Computed values

We ran LDA on trigonal Al2Ga (space group P-3m1) ([1-100], [0001] shear strain component = +1.5%) and found that its mean density of states in a window of roughly ±0.2 eV centred on EF is 0.380 states/eV per atom.
We ran PBE on orthorhombic Au4CeSi2 (space group Cmmm) (under biaxial strain of -1.5% in the (100) plane) and found that its largest local magnetic moment (spin contribution) is 0.602 μ_B and its average in-plane normal stress (+ tensile, − compressive) is -2.907 GPa.
When rhombohedral H3Cu2O3I (space group R-3m) is calculated with r²SCAN, the mean density of states in a window of roughly ±0.4 eV centred on EF is 0.265 states/eV per atom, the spin polarization near EF is -82.09 % and the largest local magnetic moment (spin contribution) is 0.652 μ_B.
We ran SevenNet-0 (machine-learned potential) on orthorhombic Sn2CSiO8 (space group Cmmm) and found that its enthalpy of formation is -1.3 eV per atom.
We ran HSE03 on monoclinic ordered Sn1.5Ge1.5N4 (space group Pm) and found that its calculated minimum direct band gap is 1.862 eV.
When an ultrathin sheet of SnTe is calculated with LDA, the calculated band gap Eg is 0.6 eV.
When rhombohedral Co3ScLi4O8 (space group R-3m) is calculated with r²SCAN, the magnetization M is 0.0 μ_B/atom.
We ran PBEsol on orthorhombic MnLi2O2 (space group Immm) (remark: not the ground state; doubtful: the run may have ended in a false, metastable or unconverged electronic or spin state) and found that its lowest ω_opt(Γ) (< 0 if imaginary) is 262.7 cm⁻¹.
When hexagonal GaInO3 is calculated with PW91, the enthalpy of formation is -1.7 eV per atom.
We ran PBEsol on B6Sb (space group R-3m) (remark: without LO-TO splitting) and found that its highest phonon wavenumber at q = 0 (without LO–TO splitting) is 981 cm⁻¹.
When rhombohedral WZrSiN (space group R3m) (at a pressure of 20 GPa) is calculated with LDA, the cell volume per atom is 13 Å³ per atom.
When vacancy-ordered double perovskite SnRb2Br6 (space group Fm-3m) is calculated with LDA (remark: doubtful: it includes the strain energy of another functional's geometry), the enthalpy of formation is -1.5 eV per atom.
We ran r²SCAN on RuCo2NiSi8 (space group C2/m) (-1% biaxial strain in the (100) plane) and found that its cell volume per atom is 13 Å³ per atom.
When rhombohedral AlInO3 (space group R32) (+1.6% (11-20) biaxial strain, out-of-plane dimension fixed) is calculated with PBEsol, the avg. NN distance rNN is 1.989 angstrom, the d_min(Al–first shell) is 1.934 angstrom and the d_max from Al to its first coordination shell is 2.011 angstrom.
We ran LDA on FeCoB (space group Ima2) (-1.5% biaxial strain in the (001) plane) and found that its magnetization M is 0.9 μ_B/atom.
We ran PBE on C14 Co2Ta (space group P63/mmc) (magnetic ordering: ferromagnetic) and found that its unit-cell parameter a is 4.760 angstrom, its cell length c is 7.738 angstrom, its volumetric mass density is 13.07 g/cm³ and its avg. NN distance rNN is 2.501 angstrom. In experiments on Co2Ta (α, MgZn2 type, P63/mmc), a = 4.797, c = 7.827 Å (X-ray diffraction) and the density is 12.73 g/cm³ (X-ray density, X-ray diffraction).
When cubic ordered Sn0.5Ge0.5O2 (space group F-43m) is calculated with PBE, the cell volume per atom is 25 Å³ per atom.
When AlB2-type NbB2 (space group P6/mmm) (+2% uniaxial strain along [0001]) is calculated with PBEsol, the cell volume per atom is 9 Å³ per atom.
We ran PBE on a sheet of HfSnS2Se2 (remark: doubtful) and found that its electron work function is 5.9 eV.
When tetragonal Pb4AuCo (space group I422) is calculated with PBEsol, the magnetization M is 0.2 μ_B/atom.
We ran PBE on cubic SiC7 (space group P-43m) and found that its lowest ω_opt(Γ) (< 0 if imaginary) is 525.6 cm⁻¹, its orientationally averaged electronic relative permittivity εr,∞ is 6.508, its n_avg (long-wavelength limit, mean over directions) is 2.551 and its extraordinary minus ordinary refractive index is 0.000.
We ran HSE06@PBE on trigonal ordered Cd0.25Zn0.75S0.5Se0.5 (space group P3m1) (under biaxial strain of -3.6% in the (0001) plane) and found that its calculated minimum direct band gap is 1.390 eV.
When post-perovskite IrCaO3 (at a pressure of 12 GPa) is calculated with PBE (remark: doubtful), the magnetization M is 0.1 μ_B/atom. As measured, IrCaO3 (Cmcm) at ambient pressure has a saturation moment per atom of 0.008 μB (polycrystal, 5 K, SQUID magnetometry).
We ran SevenNet-l3i5+D3(BJ) (machine-learned potential) on monoclinic AlScO3 (space group Cm) (under biaxial strain of +1% in the (100) plane) and found that its total energy per atom referenced to zero strain is 0.908 meV per atom and its average in-plane normal stress (+ tensile, − compressive) is 1.315 GPa.
We ran PBEsol on rhombohedral AgCo (space group R-3m) (remark: doubtful: it includes the strain energy of another functional's geometry) and found that its energy relative to the Cmmm phase is -56.25 meV per atom.
When trigonal Te (space group P3221) (at a pressure of 1 GPa) is calculated with PBE+D3(BJ), the cell volume per atom is 31 Å³ per atom. In the lab, Te (P3121) at ambient pressure shows a volume of 34.00 Å³/atom (diffraction).
We ran optB88-vdW on trigonal ordered InTe0.25Se0.25S0.5 (space group P3m1) (remark: doubtful: it includes the strain energy of another functional's geometry) and found that its enthalpy of formation is -0.5 eV per atom.
We ran PET-OMat-S (machine-learned potential) on rhombohedral VWTiC2 (space group R3m) (remark: without LO-TO splitting) and found that its highest phonon wavenumber at q = 0 (without LO–TO splitting) is 674 cm⁻¹.
When LaNbO4 (space group Pmn21) is calculated with PBEsol, the volumetric mass density is 5.360 g/cm³, the avg. NN distance rNN is 2.019 angstrom, the unit-cell parameter a is 3.652 angstrom, the b is 9.425 angstrom, the cell length c is 5.324 angstrom and the average distance from the La site to its 7 nearest neighbors is 2.592 angstrom. When LaNbO4 (monoclinic, C2/c) is measured, the density is 5.906 g/cm³ (powder, X-ray density, XRD unit cell).
We ran PBE+D3(BJ) on trigonal ordered ReS0.5Se1.5 (space group P3m1) and found that its mean density of states in a window of roughly ±0.2 eV centred on EF is 0.732 states/eV per atom.
When orthorhombic ordered In0.75Al0.25P (space group Pmm2) is calculated with PBE, the harmonic average of the effective mass of holes over crystal directions is 0.182 m0.
When tetragonal Pb3S2Te (space group I4/mmm) (uniaxial strain ε = -0.5% along [001]) is calculated with LDA, the total energy per atom referenced to zero strain is 0.337 meV per atom and the σ (uniaxial, tension positive) is -0.760 GPa.